Calculated properties

Ag4HgGe2S7 (space group Cc) / r2SCAN+rVV10 / shear modulus 13 GPa / Young's modulus 37 GPa
NbTl3Se4 (space group I-43m) / HSEsol / calculated least direct gap 2.57 eV / calculated band gap with spin-orbit coupling 2.18 eV / density 7.09 g/cm³ / energy above competing phases 0 meV/atom
BeSiP2 (space group I-42d) / DFT (r2SCAN) / lattice thermal conductivity along a at 300 K by the Boltzmann equation in r2SCAN 124.00 W/(m K) / lattice thermal conductivity along b at 300 K by the Boltzmann equation in r2SCAN 124.00 W/(m K) / lattice thermal conductivity along c at 300 K by the Boltzmann equation in r2SCAN 131.02 W/(m K) / free path beyond which half of the heat is carried at 300 K by the Boltzmann equation in r2SCAN 639.0 nm / mean lattice thermal conductivity with one isotope of each element at 300 K by the Boltzmann equation in r2SCAN 128.64 W/(m K) / share of the heat-carrying phonons' scattering that is by four-phonon collisions in r2SCAN at 300 K 5.14 %
NbZrSi (space group Pnma), (1 0 3)-oriented surface / DFT (r2SCAN) / surface energy 2.36 J/m2
Na3Sr2TaO6 (space group C2/m) / PBE0 / net magnetic moment 0.00 μB/atom
CuAsTe (space group Pnma) / DFT (r2SCAN) / volume 24.7 Å³/atom
TaNb4Sb4 (space group I4/m) / r2SCAN+rVV10, from the optical spectrum / plasma energy of the free electrons 2.67 eV
Sn2CuBa (space group Cmcm) / DFT (LDA) / formation energy -0.50 eV/atom
FeS2C2N2 (space group C2/m) / DFT (r2SCAN) / volume 17.3 Å³/atom; vs observed: volume = 16.92 Å³/atom (10 K, diffraction)
Ga4Au3K (space group P4/mmm) / r2SCAN+rVV10 / bulk modulus 67 GPa
VAg3Te4 (space group P-43m) / r2SCAN+rVV10 / density 5.83 g/cm³ / energy above competing phases 105 meV/atom / cohesive energy 3.20 eV/atom
In3AgSb2Te2 (space group P-4m2) / DFT (r2SCAN) / formation energy -0.30 eV/atom
NiWO4 (space group P2/c) / DFT (r2SCAN) / net magnetic moment 0.00 μB/atom
GaZn2NaSe4 (space group I-42m), (1 0 1)-oriented surface / DFT (r2SCAN) / ionization energy 5.35 eV
Bi4GeSe4 (space group P-3m1) / r2SCAN+D4, with independent particles / film's extinction coefficient k at 193 nm 1.37 / film's refractive index n at 193 nm 0.68
Ni3Ca2O8 (space group C2/m) / TASK / calculated excess of the least direct gap over the band gap in TASK 0.13 eV
Ti3CBi (space group Cmcm) / DFT (r2SCAN) / net magnetic moment 0.00 μB/atom
In3RbS5 (space group P2/m) / hybrid DFT (HSE06) / calculated least direct gap 2.15 eV / calculated band gap with spin-orbit coupling 2.15 eV / density 4.32 g/cm³ / energy above competing phases 2 meV/atom
Sn2ZnCdCu4S8 (space group P-42m) / strained cells' stresses (r2SCAN) / longitudinal modulus, as AMSET was given it 112 GPa
BiNaS2 (space group R-3m) / r2SCAN+rVV10 / binding energy of the indirect exciton with the ions' screening 0.0059 eV / binding energy of the lowest exciton with the ions' screening 0.0059 eV / radius of the lowest exciton with the ions' screening 29.6 Å / phonon energy under which nine tenths of the ions' screening lies 35 meV / share by which the ions weaken the binding of the lowest exciton, be it direct or indirect 91 %
In5Bi3 (space group I4/mcm) / DFT-PBEsol / net magnetic moment 0.00 μB/atom
Ti2VTe4 (space group C2/m) / r2SCAN+rVV10 / transmittance of daylight through a film 10 nm thick 40 % / plasmonic quality −ε1/ε2 at 633 nm 0.00 / reflectance at 633 nm 35 % / contrast of the reflectance between polarisations at 633 nm 5 points / mean ε2 of the transitions between bands from 800 to 2500 nm 13.6 / mean absorption of a small sphere in water from 700 to 1350 nm 5.1 μm² per μm³
Cr3RbS5 (space group C2/m) / DFT (r2SCAN) (remark: the magnetic order is undecided) / net magnetic moment 0.00 μB/atom
Sc4AsTe3 (space group P-3m1) / r2SCAN+rVV10 / bulk modulus 76 GPa